Calculated properties

compound	space group	case	theory	cell volume per atom [A^3/atom]	experimental value
Au3CuSn4	P-3m1	-	PET-OMat-S (machine-learned potential)	22.7	-
rhombohedral GeSe	-	under 2 GPa pressure	r2SCAN	22.3	GeSe (Pnma) at ambient pressure: volume = 22.91 Å³/atom (diffraction)
hexagonal Na3Sb	P63/mmc	at 1.5 GPa	PBE+D2	25.9	Na3Sb (P63/mmc) at ambient pressure: volume = 29.48 Å³/atom (diffraction)
Cd4Se2STe	Pmm2	under uniaxial strain of +1.5% in the [100] direction	Stillinger-Weber (force field)	28.6	-